First-principles data

When 1T-SnS₂ is calculated with r2SCAN+D3(BJ), the volume is 23.0 Å3/atom.

We ran PBEsol on ordered ZnTe₀.₅Se₀.₅ (Cm) (+0.8% biaxial strain in the (001) plane) and found that its volume is 30.0 Å3/atom.

When Pb₃Hf₂TiO₉ (P3m1) is calculated with HSE06, the volume is 13.7 Å3/atom.

When CuAg2C3N3S3 (Cm) (+1.2% biaxial strain in the (001) plane) is calculated with PET-OMAD-S (machine-learned potential), the volume is 20.1 Å3/atom.

We ran PET-MAD-S 1.6 (machine-learned potential) on TaNbMoSi₆ (P2) and found that its volume is 14.0 Å3/atom.

When Ag₂CuAl₉ (P-3m1) is calculated with r2SCAN-L, the volume is 15.9 Å3/atom.

We ran r2SCAN on Hf₂TaAl (P4/mmm) and found that its volume is 19.3 Å3/atom.

We ran mBEEF on La2Rh3Ni (R-3m) and found that its volume is 17.7 Å3/atom.

When D03 Fe₃Ge (+1.2% uniaxial strain along [111]) is calculated with r2SCAN, the volume is 12.0 Å3/atom. Experiment gives unstrained Fe3Ge (P63/mmc) a volume of 12.21 Å³/atom (diffraction).

When ZrMo₃B₄ (Pmm2) is calculated with r2SCAN, the volume is 11.0 Å3/atom.

When NbOsBi (F-43m) is calculated with LDA, the volume is 20.3 Å3/atom.

We ran LDA on MgSe (Pmmn) and found that its volume is 27.2 Å3/atom.

When Al₅N₃O₃ (Pmm2) is calculated with HSE06, the volume is 11.3 Å3/atom.

When SiO₂ (C2) (-2.4% biaxial strain in the (010) plane) is calculated with PBEsol, the volume is 14.7 Å3/atom. Experimentally, unstrained SiO2 (P3221) has a volume of 12.56 Å³/atom (298 K, diffraction).

We ran PBEsol on ordered Na₂Al₀.₅In₀.₅I₃ (C2/m) (remark: doubtful: it relaxed to a cell whose proportions differ from the given one's by over 8%) and found that its volume is 34.5 Å3/atom.

We ran optB86b-vdW on Y₂FeZnC (P4/mmm) (+3.6% uniaxial strain along [110]) and found that its volume is 17.9 Å3/atom.

We ran MACE-MPA-0 (machine-learned potential) on CaPtP (I4₁md) and found that its volume is 19.9 Å3/atom.

When LaGeNO2 (Imma) is calculated with BEEF-vdW, the volume is 12.0 Å3/atom.

When Ag₂HgSiS₃Se (Cm) is calculated with r2SCAN+D3(BJ)-ATM, the volume is 22.8 Å3/atom.

When CuAl7 (P4/mmm) is calculated with PET-OMat-S (machine-learned potential), the volume is 15.7 Å3/atom.

When β-MoB (Cmcm) (+0.5% biaxial strain in the (010) plane) is calculated with LAK, the volume is 10.6 Å3/atom. Experimentally, unstrained MoB (I41/amd) has a volume of 10.23 Å³/atom (diffraction).

When KAgC₂ (P4/mmm) is calculated with PBEsol, the volume is 23.5 Å3/atom.

When PdCu₄ (I4/m) (+0.75% uniaxial strain along [001]) is calculated with HSE12s, the volume is 12.8 Å3/atom. Experimentally, unstrained PdCu4 (P42/m) has a volume of 12.44 Å³/atom (diffraction).

When ordered Mg₀.₂Zn₀.₈Se (I-4m2) (-1.5% biaxial strain in the (001) plane) is calculated with vdW-DF2, the volume is 25.7 Å3/atom.

We ran r2SCAN+D3(BJ) on ordered GaSe₀.₅S₀.₅ (R3m) (-1% uniaxial strain along [1-100]) and found that its volume is 22.9 Å3/atom.

We ran r2SCAN+D3(BJ) on Bi₇SbSe₁₂ (Pm) and found that its volume is 28.3 Å3/atom.

We ran HSE06 on Ca3MgCu2 (P4/mmm) (+1% biaxial strain in the (100) plane) and found that its volume is 26.7 Å3/atom.

When LaPt₂Al₂B (P4/mmm) is calculated with r2SCAN, the volume is 17.6 Å3/atom.

We ran MACE-MPA-0 (machine-learned potential) on Mg2Cd2HgS5 (Imm2) and found that its volume is 25.1 Å3/atom.

When chalcopyrite CuBSe2 (I-42d) (-4.5% uniaxial strain along [001]) is calculated with r2SCAN, the volume is 16.7 Å3/atom.

We ran BEEF-vdW on ordered In₀.₂₅Al₀.₇₅N (Amm2) and found that its volume is 12.0 Å3/atom.

We ran PET-OMAD-S+D3(BJ) (machine-learned potential) on Ag2HfBr6 (P-31m) and found that its volume is 26.2 Å3/atom.